praseodymium calcium oxyborate (Ca4PrO(BO3)3) (space group Cm); B3LYP (remark: 4f levels left out); calculated direct gap Eg^dir 6.30 eV
Br1 Fe1 O5 Te2 (space group P2_1/c); r2SCANh; average volume per atom 17 Å^3/atom; vs measured: volume 16.67 Å³/atom (291 K, diffraction)
Li2GeO3 (space group Cmc21); MS2 (remark: without LO-TO splitting); highest Γ-point phonon frequency 837 1/cm
FeB-type YNi (space group Pnma); vdW-DF2; average volume per atom 21 Å^3/atom; vs measured: volume 20.34 Å³/atom (diffraction)